DFT results

[r2SCAN+rVV10] Ca4PdAg (space group P4/mcc): DOS within ~0.4 eV of EF = 0.691 states/eV per atom
[HSE12s] magnesium silicide (Mg2Si) (space group Fm-3m), (311) slab, 17.2 Å thin film: calculated direct band gap = 0.293 eV; vs lab value: bulk Mg2Si (Fm-3m): smallest direct gap 2.17 eV (roughly, at 77 K, by reflectivity)
[PBEsol] Hf2Ti2BiSb(100) (space group I4mm), 7.9 Å thin film: DOS within ~0.2 eV of EF = 1.232 states/eV per atom
[r2SCAN+SOC] L12 TiIr3 (space group Pm-3m), (311) surface, 4.6 Å film: DOS within ~0.2 eV of EF = 1.031 states/eV per atom
[HSE06] Ti2PdSi2 (space group P4/mbm), neutral vacant Si site, relative to the pure elements, supercell of 30 atoms (remark: doubtful: it includes the strain energy of another functional's geometry): E_form = 2.82 eV
[PBEsol] CePtBi (space group F-43m), substitutional Pd impurity at the Pt site, 1 out of 8: lattice parameter along the a axis = 6.760 Å, average bond length at the dopant site (8 nearest neighbors) = 2.925 Å, relative variation of the volume per atom = -0.113 %
[WC] WPt12 (space group Im-3), neutral C interstitial defect, supercell size: 26 atoms: DOS within ~0.4 eV of EF = 0.993 states/eV per atom
[PBEsol] Zr6PtGe2 (space group P31m), neutral Pt-on-Zr antisite (4-fold site), 27-atom cell: DOS within ~0.4 eV of EF = 0.863 states/eV per atom
[r2SCAN] Ru2Ni3Al5(100) (space group Cmmm), 4.1 Å thin film: work function = 4.78 eV
[PBEsol] YRu6As4 (space group P-6m2), substitutional Ge impurity at the As site (9-fold site), 1 out of 12: DOS within ~0.4 eV of EF = 0.605 states/eV per atom
[r2SCAN] RbKCaH4 (space group I4mm): average volume per atom = 20.4 Å³ per atom
[BLYP] PdAu2Zn6(100) (space group C2/m), 8.3 Å thin film: work function = 3.96 eV
[PBEsol] MgSnFeF6 (space group C2): magnetic moment per atom = 0.44 μB/atom
[rVV10] TaW3S2Se6 (space group Pmm2): DOS within ~0.4 eV of EF = 0.350 states/eV per atom
[AM05] rhombohedral antimony, substitutional Au dopant, 1 out of 32: DOS within ~0.4 eV of EF = 0.309 states/eV per atom
[r2SCAN] Ta6PtSn (space group Pm-3), neutral Pt-on-Sn antisite defect, relative to the pure elements, supercell of 32 atoms: E_form = -2.03 eV
[r2SCAN] MgLaRh4 (space group F-43m): DOS within ~0.4 eV of EF = 0.902 states/eV per atom
[PBEsol] LaZnSi (space group P63/mmc), neutral Zn interstitial, 24-atom cell, from the pure elements: E_form = 1.13 eV
[r2SCAN0] vanadyl difluoride (VOF2) (space group P2_1/c), substitutional N impurity at the O site, 1 out of 8 (remark: doubtful): calculated width of the largest electronic gap close to EF = 4.466 eV
[PBEsol] PdNiGe (space group P4/nmm), Mn substituting for Ni, 1 in 8: DOS within ~0.4 eV of EF = 0.327 states/eV per atom, spin polarization near EF = -39.84 %, net μ_spin per cell = 2.392 Bohr magnetons, maximum site-projected spin moment = 2.288 Bohr magnetons
[HSEsol] Zr2V3Al (space group R-3m): DOS within ~0.4 eV of EF = 1.169 states/eV per atom
[vdW-DF2] TiMo3 (space group P2_1/m): DOS within ~0.2 eV of EF = 0.642 states/eV per atom
[HISS] lead(II,IV) oxide (Pb3O4) (space group Pbam), (100) slab, 13.6 Å thin film: ionization potential (IP) = 6.99 eV
[r2SCAN] NiSe2V2O10 (space group P-1), neutral vacant Se site, relative to the pure elements, supercell of 30 atoms (remark: doubtful: it includes the strain energy of another functional's geometry): E_form = 5.08 eV
[PBEsol+D3(BJ)] Cs2LaAgI6, (10-10)-cut slab, ca. 7 Å thick: electron affinity χ = 2.51 eV
[r2SCAN] CoGeTe(001) (space group Pbca), 11.0 Å thin film: E_surf = 0.76 J m⁻²
[PBEsol] Cd5HgTe6 (space group P1), neutral Hg-on-Te antisite (site 1 of 6), 24-atom cell, from the pure elements: E_form = 2.35 eV
[r2SCAN] stage-1 LiC6(10-10), 7.5 Å thin film: work function = 5.69 eV
[HSE06] Mg2AuSn (space group P4/mmm): calculated VBM–CBM gap = 0.00 eV
[HSE12s] HC2N3 (space group Cmc21), (110) surface, 3.9 Å film: ionization potential (IP) = 7.35 eV
[HSE06] Ti2TaRu6Al3(10-10) (space group P-3m1), 3.7 Å thin film: calculated VBM–CBM gap = 0.00 eV
[MACE-MPA-0 (machine-learned potential)] LuFe4B (space group P6/mmm), neutral vacant Lu site (20-fold site), relative to the pure elements, supercell of 36 atoms: E_form = 3.86 eV